First-principles data

| formula | space group | system | functional | remark | result | measured |
|---|---|---|---|---|---|---|
| ZrNbAl | Cm | spin-paired calculation | r²SCAN | - | volume 18.8 A^3/atom | - |
| FeO2 | Pbcn | - | r²SCAN | - | crystal density 5.25 g/cm3; E_hull (compound itself excluded from the hull) 45 meV/atom; E_coh 4.83 eV/atom; density of states at the Fermi energy 0.07 per eV per atom | - |
| orthorhombic CaVO3 | Pnma | - | r2SCAN+U | - | volume 10.8 A^3/atom | - |
| Mo3B | P-31m | - | r²SCAN | - | crystal density 8.97 g/cm3; E_hull (compound itself excluded from the hull) 318 meV/atom; E_coh 5.72 eV/atom; density of states at the Fermi energy 0.69 per eV per atom | - |
| Hf3FeCo2N | P4mm | - | r²SCAN | the magnetic order is undecided | largest atom-resolved magnetic moment 1.95 μ_B; magnetisation μ0M 0.00 T; magnitude of the spin polarization at the Fermi level 0.00 % | - |
| orthorhombic Ti2NbAl | - | - | r²SCAN | - | crystal density 5.34 g/cm3; E_hull (compound itself excluded from the hull) -11 meV/atom; E_coh 5.15 eV/atom; density of states at the Fermi energy 0.70 per eV per atom | - |
| YMo2N5 | P4/mmm | - | r²SCAN | - | calculated band gap 0.00 eV | - |
| CuMn4GaSe8(311) surface | F-43m | - | r²SCAN | - | surface energy per unit area 0.47 J m-2 | - |
| Hf3Ni8Zn5 | Pm-3m | (110) surface, no spin | PBEsol | - | surface energy per unit area 1.80 J m-2 | - |
| Tl3CuTeSe(100) surface | I2_13 | - | r2SCAN+rVV10 | - | surface energy per unit area 0.12 J m-2 | - |
| GdAc5O8 | P3m1 | - | HSE06 | - | calculated direct band gap 0.83 eV | - |
| CsMn2SbBr2 | P222 | - | r²SCAN | - | heat of formation -1.02 eV/atom | - |
| FeCoGe4 | P4/nbm | double counting: fixed, kelvin: 600 | r2SCAN+DMFT at 600 K with a fixed double counting, paramagnetic | - | PM-state E_gap (DMFT) 0.0 eV; correlation-induced mass enhancement calculated with DMFT 1.47; largest PM-state long-lived site magnetic moment along one axis calculated with DMFT 0.56 μ_B | - |
| Cu2CdGeTeSe3 | Cm | - | r2SCAN+rVV10 | - | calculated band gap 0.12 eV | - |
| Cr5Si3 | F222 | - | r²SCAN | - | crystal density 5.44 g/cm3; E_hull (compound itself excluded from the hull) 98 meV/atom; E_coh 4.05 eV/atom; density of states at the Fermi energy 0.43 per eV per atom | Cr5Si3 (I4/mcm): density 5.9 g/cm³ (X-ray) |
| KBa2SrCrTiRu2O12 | Cmme | - | r²SCAN | - | shear modulus 111 GPa; modulus of elasticity 274 GPa | - |
| Cu2Be | Fd-3m | - | r²SCAN | - | compression modulus 147 GPa | - |
| YMnTe3 | P2/m | - | HSE06+D3 | the magnetic order is undecided | magnetic moment per atom 0.00 Bohr magnetons per atom | - |
| NbO2F | R3 | - | r²SCAN | - | ε∞ (r2SCAN) 3.23 | - |
| YCo3Ti2N4 | P21/m | - | r²SCAN | the magnetic order is undecided | largest atom-resolved magnetic moment 2.16 μ_B; magnetisation μ0M 0.42 T; magnitude of the spin polarization at the Fermi level 37 %; ferromagnetic stabilization energy relative to the lowest competing magnetic order 0.0 meV per magnetic atom | - |
| In2V2Te5 | P6_3mc | - | r2SCAN+rVV10 | - | volume 28.7 A^3/atom | - |
| YRuO6Cl | Pc | - | r2SCAN+rVV10 | - | largest atom-resolved magnetic moment 0.89 μ_B; magnetisation μ0M 0.00 T | - |
| PbAu2O5 | P1 | - | r2SCAN+rVV10 | the magnetic order is undecided | largest atom-resolved magnetic moment 0.59 μ_B; magnetisation μ0M 0.02 T; magnitude of the spin polarization at the Fermi level 67 %; ferromagnetic stabilization energy relative to the lowest competing magnetic order -2 meV per magnetic atom | - |
| HoCrO4 | I41/a | double counting: following, kelvin: 600 | PBEsol+DMFT at 600 K | 4f levels left out | proportion of states on the magnetic ions at that gap's poorer edge 0.00 % | - |
| YScFe2CoIr | Cm | compare: mixture | LDA | - | DFT-LDA bandgap Eg 0.00 eV | - |
| La2YCuO5 | P2_1/m | - | r²SCAN | - | magnetic moment per atom 0.00 Bohr magnetons per atom | - |
| Zn3GaN3 | Pca2_1 | - | r²SCAN | - | volume 12.5 A^3/atom | - |
| Ti3O4 | Pmmm | - | r2SCAN+U | - | shear modulus 69 GPa; modulus of elasticity 182 GPa | - |
| Ti3WN6 | Fdd2 | - | r²SCAN | - | magnetic moment per atom 0.00 Bohr magnetons per atom | - |
| AuCrTiMoO6 | P1 | - | r2SCAN+U | - | calculated band gap 1.64 eV | - |
| RuSiO6 | P-1 | - | r2SCAN+rVV10 | - | volume 13.0 A^3/atom | - |
| ringwoodite (Mg2SiO4) | - | - | HSEsol | - | heat of formation -2.96 eV/atom | formation enthalpy -2130 kJ/mol (298.15 K) |